thortveitite-type cadmium pyrovanadate; GGA-PBE; average volume per atom: 14.7 Å^3/atom; vs measured: Cd2V2O7 (P-1): volume 12.79 Å³/atom (296 K, diffraction)
ZnHgCd3Te5 (Cm, No. 8); GGA-PBEsol; average volume per atom: 32.9 Å^3/atom
NiCu6 (C2/m); r²SCAN; DOS within ~0.2 eV of EF: 0.399 states/eV per atom
CrTiC2 (R-3m, No. 166), neutral chromium vacancy, 28-atom cell; GGA-PBE; DOS within ~0.4 eV of EF: 0.485 states/eV per atom
L12 Pt3Pd(111) slab, 6.9 Å film; PET-OMat-S (machine-learned potential); specific surface energy: 1.50 J/m²
CsCuHfN2 (P-4m2); PBE+U; average volume per atom: 19.9 Å^3/atom
Sc2SeTe2 (P-6m2, No. 187), neutral scandium vacancy (3-fold site), 35-atom cell; GGA-PBE; mean outward displacement of first-shell atoms from the defect site: -0.250 Å; maximum host-atom displacement: 0.291 Å
Cu5Ni(110) slab (P4/mmm, No. 123), 5.3 Å film; MACE-MPA-0 (machine-learned potential); specific surface energy: 1.54 J/m²